{"compound": "NbCrN2", "space_group": "R-3m", "system": "at 15 GPa", "method": "DFT-r2SCAN", "remark": "doubtful: it relaxed to a cell whose proportions differ from the given one's by over 8%", "net magnetization [μB/atom]": 0.6}
{"compound": "CoRh", "space_group": "R-3m", "system": "+0.8% uniaxial strain along [0001]", "method": "DFT-PBEsol", "mean transverse strain ε_trans [%]": -0.138}
{"compound": "Al7As2Sb5", "space_group": "R3m", "method": "DFT (LDA)", "harmonic average of the effective mass of holes over crystal directions [m_e]": 0.207}
{"compound": "CuMgP", "space_group": "Pnma", "method": "SevenNet-l3i5 (machine-learned potential)", "V/N [Å³ per atom]": 15}
{"compound": "MnLiAs", "space_group": "P4/nmm", "method": "PET-OMat-S (machine-learned potential)", "Hill-averaged shear modulus GH [GPa]": 35.61, "Young's modulus (Voigt–Reuss–Hill average) [GPa]": 90.09, "VRH Poisson's ratio": 0.265, "longitudinal sound velocity vl (polycrystalline) [km/s]": 4.681, "aggregate shear-wave velocity VS [km/s]": 2.647, "elastic Debye temperature θD [K]": 356.2}
{"compound": "TaVMoP3", "space_group": "P-6", "method": "PET-OMAD-S (machine-learned potential)", "lowest q = 0 optical phonon frequency ν_opt (minus sign if imaginary) [cm-1]": 169.5}
{"compound": "MoCeBa2S6", "space_group": "P4/mmm", "method": "PET-OMat-S (machine-learned potential)", "V/N [Å³ per atom]": 26}
{"compound": "WMoSe4", "system": "two-dimensional (2D) nanosheet", "method": "DFT (LDA)", "ionization energy [eV]": 5.2}
{"compound": "Cd2STe", "space_group": "P3m1", "system": "+3% biaxial strain in the (0001) plane, other dimensions held", "method": "DFT-PBEsol", "strain energy Es [meV per atom]": 16.43, "average in-plane normal stress (+ tensile, − compressive) [GPa]": 2.817}
{"compound": "TiNbO4", "space_group": "Pmn2_1", "method": "DFT-r2SCAN", "remark": "doubtful", "DOS within ~0.4 eV of EF [states/eV per atom]": 0.387}
{"compound": "Zr4HfCN4", "space_group": "R3m", "method": "MACE-MPA-0 (machine-learned potential)", "Hill-averaged shear modulus GH [GPa]": 148.4, "Young's modulus (Voigt–Reuss–Hill average) [GPa]": 374.1, "elastic stiffness constant C11 [GPa]": 452.0, "elastic stiffness constant C12 [GPa]": 159.0, "elastic stiffness constant C13 [GPa]": 172.3, "elastic stiffness constant C33 [GPa]": 428.8}
{"compound": "Mg2SSe", "space_group": "P3m1", "system": "at 4 GPa", "method": "GW (G₀W₀@LDA)", "calculated energy band gap [eV]": 4.2}
{"compound": "Zn5S4Se", "space_group": "R3m", "system": "+2% uniaxial strain along [0001]", "method": "Stillinger-Weber (force field)", "strain energy Es [meV per atom]": 2.004, "uniaxial tensile stress (negative in compression) [GPa]": 1.547}
{"compound": "SnTiBa2O6", "space_group": "P4mm", "system": "on the lattice of Pb2TiSnO6", "method": "rVV10", "mean nearest-neighbor separation [Å]": 2.112, "average Ba-site bond length (8 nearest neighbors) [Å]": 2.777}
{"compound": "WMoS2Se2", "space_group": "P3m1", "expt.": "WMoS2Se2 (alloy, P63/mmc): optical gap 1.74 eV (nanostructure, UV-Vis absorbance)", "method": "PW91", "calculated energy band gap [eV]": 0.6}
{"compound": "TaC", "space_group": "P-6m2", "system": "on the lattice of WC", "method": "DFT-r2SCAN", "density of states at the Fermi level [states/eV per atom]": 0.648, "mean Fermi velocity ⟨vF⟩ [10⁵ m/s]": 4.550}
{"compound": "Fe3Nd3GdSi8", "space_group": "Pmm2", "method": "PBE+U", "formation energy [eV per atom]": -0.6}
{"compound": "SnCo2CdO6", "space_group": "R3", "method": "DFT-PBEsol", "V/N [Å³ per atom]": 10}
{"compound": "fluorite-type SnO2", "space_group": "Fm-3m", "expt.": "SnO2 (P42/mnm): volume 11.92 Å³/atom (diffraction)", "method": "LAK", "V/N [Å³ per atom]": 11}
{"compound": "YCaSbS", "space_group": "P4/mmm", "method": "SevenNet-0 (machine-learned potential)", "remark": "without LO-TO splitting", "top zone-centre optical mode [cm-1]": 214}
{"compound": "MgNb2O6", "space_group": "P-421m", "method": "DFT-PBEsol", "harmonic average of the effective mass of holes over crystal directions [m_e]": 2.197, "total-energy difference E − E(ordered P42/mnm) [meV per atom]": 5.377}
{"compound": "NiCrCa2O6", "space_group": "P4/mmm", "method": "PET-OMat-S (machine-learned potential)", "bulk modulus [GPa]": 128}
{"compound": "ZnHgS2", "space_group": "P3m1", "method": "mBJ", "harmonic average of the effective mass of holes over crystal directions [m_e]": 0.535}
{"compound": "Zn3Se2Te", "space_group": "P6_3mc", "method": "mBJ", "effective mass of electrons [m_e]": 0.19}
{"compound": "CsGeI2Br", "space_group": "P4/mmm", "method": "DFT-r2SCAN", "formation energy [eV per atom]": -1.1}
{"compound": "La2O2Te", "space_group": "I4/mmm", "expt.": "volume 22.26 Å³/atom (diffraction)", "method": "MACE-MPA-0 (machine-learned potential)", "V/N [Å³ per atom]": 22}
{"compound": "B20 CoSi", "expt.": "highest zone-centre phonon 420 cm⁻¹ (single crystal, infrared reflectivity)", "method": "DFT-PBE", "remark": "without LO-TO splitting", "top zone-centre optical mode [cm-1]": 425}
{"compound": "VCo2Li3O6", "space_group": "C2/m", "method": "DFT-PBEsol", "a-axis length [Å]": 14.70, "lattice parameter b [Å]": 2.832, "length of lattice vector c [Å]": 4.980, "density [g/cc]": 4.844, "mean nearest-neighbor separation [Å]": 1.962, "β (conventional cell) [deg]": 109.2}
{"compound": "TiSi", "space_group": "Cmmm", "system": "+3% biaxial strain in the (010) plane", "method": "PET-OMat-S (machine-learned potential)", "remark": "without LO-TO splitting", "top zone-centre optical mode [cm-1]": 338}
{"compound": "Al2InScO6", "space_group": "P-3m1", "method": "DFT-PBE", "effective mass of electrons [m_e]": 0.46}
{"compound": "FeSb2", "space_group": "Pnnm", "expt.": "volume 20.94 Å³/atom (diffraction)", "method": "DFT-PBE", "V/N [Å³ per atom]": 21}
{"compound": "InI3", "system": "two-dimensional (2D) nanosheet", "method": "DFT (LDA)", "CBM depth below vacuum [eV]": 4.7}